Simulation summary

Crystal, Symmetry, System, experiment, Functional, Result
orthorhombic ordered Mg0.5Zn0.5O, "Pmn2_1, orthorhombic", +2% uniaxial strain along [010], -, PET-OMat-S (machine-learned potential), E_strain 1.091 meV per atom; uniaxial stress σ (positive in tension) 1.411 GPa
rhombohedral Bi2Se3, R-3m, +2% biaxial strain in the (0001) plane, unstrained Bi2Se3 (R-3m): volume 28.38 Å³/atom (diffraction), DFT (LDA), volume per atom 28 Å³ per atom